Computed values

[r²SCAN] monoclinic Si15O8N14 (Pc, monoclinic): volume = 11.8 Å3/atom
[r²SCAN] trigonal Na2Mg2Zr6Al2N3 (P-3m1, trigonal): formation energy per atom = -0.88 eV/atom
[HSE06] monoclinic YDS (Y2Si2O7) (C2/m, monoclinic): calculated smallest direct band-gap energy Eg,dir = 5.64 eV
[r2SCAN+D4] trigonal LiAg5Br6 (P3m1, trigonal), NM calculation: density = 5.20 g/cm³
[derived from HSE06, and from the study of self-trapping (r2SCAN+rVV10, with the carrier's self-interaction removed)] Ca10V6O25 (P-6): calculated bandgap minus the depth of the self-trapped hole (STH) level = 1.96 eV
[r2SCAN+U] Ca7Cu16ZnO32 (P-4): modulus of rigidity = 59 GPa, elastic modulus = 154 GPa
[HSE06] tetragonal Mg9Sb2AsN3 (P4/mmm, tetragonal): Nv*K* for holes (HSE06) = 1.3, smallest principal hole effective mass (HSE06) = 0.29 m₀, mh* in the heaviest direction (HSE06) = 0.88 m₀, HSE06 minimum direct VB1–VB2 splitting near the VBM = 0.04 eV, assured hole complexity factor calculated with the HSE06 hybrid functional = 1.3, assured DOS mass md* for holes from HSE06 = 0.44 m₀
[HSE06] tetragonal trisodium niobate (Na3NbO4) (P4122, tetragonal): calculated smallest direct band-gap energy Eg,dir = 5.56 eV, calculated band gap with SOC = 5.47 eV
[r²SCAN] orthorhombic Zr2MoBN2 (Cmcm, orthorhombic): calculated band gap = 0.00 eV
[r2SCAN+U] monoclinic TiVO4 (C2/m, monoclinic) (remark: the magnetic order is undecided): largest atomic magnetic moment = 0.80 Bohr magnetons, magnetic polarization J = 0.19 T
[r2SCAN+rVV10] monoclinic Ge2WO2F6 (Pc, monoclinic): formation energy per atom = -2.39 eV/atom
[HSE06+D3] rhombohedral WBSeS2 (R3m, rhombohedral): volume = 16.1 Å3/atom
[r2SCAN+D4] VO2(OH)·H2O (Pc): magnetic moment per atom = 0.00 μ_B/atom
[r²SCAN] monoclinic CaLa2ZrO6(001) (P21, monoclinic): specific surface energy = 1.01 J/m^2
[r²SCAN] orthorhombic InGaO3 (Pnma, orthorhombic): volume = 12.3 Å3/atom [expt.: InGaO3 (P63/mmc): volume 11.42 Å³/atom (diffraction)]
[r²SCAN] hexagonal Y5Sn3(0001) (P63/mcm, hexagonal) (remark: on (0001), C next to Y, H to Sn and Y): r2SCAN activation energy for dissociation of adsorbed CH4 = 1.09 eV, r2SCAN activation energy for CH4 dissociation from the gas phase = 0.77 eV, TS energy for CH4 bond scission calculated with the r2SCAN meta-GGA = 0.77 eV
[r²SCAN] cubic NaBa2IrO6 (Fm-3m, cubic): decomposition energy per O2 released = 2.17 eV per molecule, mass loss as O2 in the first decomposition step = 2.4 %
[r²SCAN] tetragonal potassium tetraoxoruthenate(VII) (KRuO4) (I41/a, tetragonal): density = 3.37 g/cm³, decomposition energy (negative if stable) = -17 meV atom⁻¹, cohesion energy = 4.31 eV/atom [expt.: density 3.32 g/cm³]
[r²SCAN] tetragonal LaNi2GeSb (P4/nmm, tetragonal): modulus of rigidity = 44 GPa, elastic modulus = 117 GPa
[r²SCAN] trigonal RbCu3Te2(01-11) (P-3m1, trigonal): specific surface energy = 0.21 J/m^2
[r2SCAN+D4] trigonal Al2SiS2 (P-3m1, trigonal): magnetic moment per atom = 0.00 μ_B/atom
[r²SCAN] TaNb4C5 (Immm): formation energy per atom = -0.65 eV/atom
[HSE06] YAs (F-43m): calculated smallest direct band-gap energy Eg,dir = 2.28 eV, density = 4.05 g/cm³ [expt.: YAs (Fm-3m): density 5.59 g/cm³ (298 K)]
[the study of doping limits (r2SCAN, against HSE06's band edges)] chalcopyrite BeSiAs2: p-type doping limit above the VBM = -0.37 eV, EC − EF at the n-type doping limit = 0.17 eV
[derived from HSE06, and from the study of self-trapping (r2SCAN+rVV10, with the carrier's self-interaction removed), with any spin-orbit correction] tetragonal In2TeS4 (I4/m, tetragonal): calculated band gap (including any spin-orbit correction) minus the self-trapped hole level depth = 1.64 eV
[HSE06] orthorhombic B3PS3 (C2221, orthorhombic), carriers: holes: smallest principal hole effective mass (HSE06) = 0.65 m₀, mh* in the heaviest direction (HSE06) = 0.80 m₀, assured DOS mass md* for holes from HSE06 = 0.83 m₀, Nv*K* for holes (HSE06) = 1.2, assured hole complexity factor calculated with the HSE06 hybrid functional = 1.2, HSE06 minimum direct VB1–VB2 splitting near the VBM = 0.05 eV
[r²SCAN] orthorhombic Li3Ga7N8(001) (Pmc21, orthorhombic): specific surface energy = 0.72 J/m^2
[r²SCAN] cubic bismuth platinate (Bi2Pt2O7) (Fd-3m, cubic), (331) facet (remark: may be polar): specific surface energy = 1.09 J/m^2
[r²SCAN] orthorhombic Mg5NbRh4 (Cmmm, orthorhombic): volume = 16.2 Å3/atom
[r2SCAN+rVV10] tetragonal Zr2O2SeS (P4/nmm, tetragonal): B0 = 165 GPa
[r2SCAN+rVV10] rock-salt BaS (Fm-3m), (100) surface: ionization energy = 4.44 eV [expt.: BaS (cubic, Fm-3m): ionisation energy 4.9 eV (298 K, photoelectric threshold)]
[r2SCAN+rVV10] wurtzite-stannite Ag2HgSnSe4: magnetic moment per atom = 0.00 μ_B/atom